With r2SCAN+rVV10, we obtain for lithium hexafluorosilicate (P321, No. 150) a cell volume per atom of 9.4 A^3/atom.

With HSE06, we obtain for In₇Ag₁₆SbB₈S₃₂ (I4̄, No. 82) a cell volume per atom of 20.5 A^3/atom.

Calculations on RhOsSc₂ (Fm3̄m, No. 225) with PBEsol yield a cell volume per atom of 16.1 A^3/atom.

With r2SCAN+rVV10, we obtain for GaCdAgTe₃ (C222₁, No. 20) a cell volume per atom of 31.6 A^3/atom.

With r2SCAN+rVV10, we obtain for Sb8Se3 (R-3m) a cell volume per atom of 29.3 A^3/atom.

With r2SCAN+rVV10, we obtain for Ge₈Se₇S (P1̄, No. 2) a cell volume per atom of 23.4 A^3/atom.

With r2SCAN, we obtain for Pd₅CeAs (R3̄, No. 148) a cell volume per atom of 17.5 A^3/atom.

With PBEsol, we obtain for Sc3As2Se (Immm) a cell volume per atom of 19.8 A^3/atom.

With r2SCAN+rVV10, we obtain for AlScB₄ (Cmmm, No. 65) a cell volume per atom of 9.3 A^3/atom.

With r2SCAN, we obtain for La₄N (Pm3̄m, No. 221) a cell volume per atom of 29.0 A^3/atom.

Calculations on ZrSc₂O₅ (Pnma, No. 62) with HSE06 yield a cell volume per atom of 12.2 A^3/atom.

With r2SCAN, we obtain for Fe3Pd13 (Im-3m) a cell volume per atom of 14.5 A^3/atom.

Calculations on ZnCu₃La₃ (Cmcm, No. 63) with r2SCAN yield a cell volume per atom of 22.6 A^3/atom.

Calculations on HgMgS₂ (P4̄m2, No. 115) with HSE06 yield a cell volume per atom of 24.2 A^3/atom.

With r2SCAN, we obtain for Th₂HoSi₂ (P4/mbm, No. 127) a cell volume per atom of 25.0 A^3/atom.

With r2SCAN, we obtain for FeMn₄Ge (P6̄m2, No. 187) a cell volume per atom of 13.9 A^3/atom.

Calculations on Ir₁₇CrLa₂₇ (P1, No. 1) with r2SCAN yield a cell volume per atom of 27.0 A^3/atom.

As measured, Mn3V2O8 (Cmce) has a volume of 11.99 Å³/atom (diffraction). With r2SCAN+U, we obtain for Mn3V2O8 (Cmce) a cell volume per atom of 11.9 A^3/atom.

With r2SCAN+U, we obtain for Ni₈TlB₁₅O₃₂ (P1, No. 1) a cell volume per atom of 8.0 A^3/atom.

With r2SCAN, we obtain for ZnCd₅O₆ (C2/m, No. 12) a cell volume per atom of 12.5 A^3/atom.

With r2SCAN, we obtain for Ga₃Co₄Nb (Im3̄m, No. 229) a cell volume per atom of 12.6 A^3/atom.

With r2SCAN, we obtain for WZnSrBaO₆ (I4̄, No. 82) a cell volume per atom of 13.0 A^3/atom.

With r2SCAN+rVV10, we obtain for Ag₂SiSeS₂ (Imm2, No. 44) a cell volume per atom of 22.1 A^3/atom.

When LiTiS2 (P-3m1) is measured, the volume is 16.03 Å³/atom (diffraction). With r2SCAN, we obtain for 1T-LiTiS2 (P-3m1) a cell volume per atom of 16.1 A^3/atom.